Compound & Space group & System & Method & Result & expt. \\
\hline
alpha-Li2O & - & - & r2SCAN+rVV10 & average volume per atom 7.9 Å³/atom & volume = 8.26 Å³/atom (diffraction) \\
α-Co2Si & - & - & r2SCANh & enthalpy of formation -0.22 eV per atom & formation enthalpy = -27.6 kcal/mol (Co2Si type, orthorhombic) \\
312 MAX phase Ti3GeC2 & - & - & optB88-vdW & isotropic shear modulus 128 GPa; aggregate Young's modulus 310 GPa; isotropic Poisson's ratio 0.210; c11 355 GPa; c12 93.9 GPa; c13 94.8 GPa & shear modulus = 142 GPa, Young's modulus = 343 GPa (312 MAX phase), Poisson's ratio = 0.19 \\
CsOH & Cmc21, orthorhombic & - & DFT (LDA) & enthalpy of formation -1.56 eV per atom & CsOH (Cmcm): formation enthalpy = -404.7 kJ/mol (298 K) \\
cubic Mg2Si & - & - & optB88-vdW & νTO(Γ) 270 1/cm & zone-centre TO phonon = 267 cm⁻¹ (fluorite, infrared-active F1u mode) \\
CsCl-type IrSc & - & - & revPBE & magnetization M 0.00 μ_B/atom & - \\
high-temperature GeS2 & - & geometry optimized at the r²SCAN+rVV10 level & G₀W₀@r2SCAN & theoretical bandgap 4.10 eV & GeS2 (amorphous): optical gap = 3.15 eV \\
La4InSbS9 & P41212 & - & revPBE & average volume per atom 26.4 Å³/atom & volume = 24.90 Å³/atom (293 K, diffraction) \\
tetragonal WSi2 & - & - & RPBE & enthalpy of formation -0.30 eV per atom & formation enthalpy = -22.4 kcal/mol (tetragonal) \\
monoclinic Cu2GeS3 & Cc & - & OFR2 & cell parameter a 6.394 Å; b lattice parameter 11.159 Å; unit-cell parameter c 6.423 Å; β 109.04 deg & a = 5.3 Å (on the paper's own axes) \\
RuB2-type OsB2 & - & - & HSEsol & cell parameter a 2.841 Å; b lattice parameter 4.651 Å; unit-cell parameter c 4.052 Å & a = 2.873 Å (powder XRD, on the paper's own axes) \\
Ruddlesden–Popper Ti2Sr3O7 & I4/mmm, tetragonal & - & DFT (LDA) & cell parameter a 3.847 Å; unit-cell parameter c 20.010 Å & a = 3.899, c = 20.315 Å (295 K, powder XRD) \\
ilmenite-type TiMgO3 & - & - & HSE06+D3 & average volume per atom 9.9 Å³/atom & volume = 10.26 Å³/atom (diffraction) \\
rock-salt NaCl & Fm-3m, cubic & - & HSE06+D3 & cell parameter a 5.518 Å & a = 5.631 Å (powder X-ray diffraction) \\
monoclinic GaTe & C2/m, monoclinic & - & optB88-vdW & theoretical bandgap 0.65 eV & band gap = 1.66 eV (monoclinic layered, photoluminescence) \\
cubic TiBr4 & - & - & DFT-PBEsol & average volume per atom 36.9 Å³/atom & volume = 35.67 Å³/atom (diffraction) \\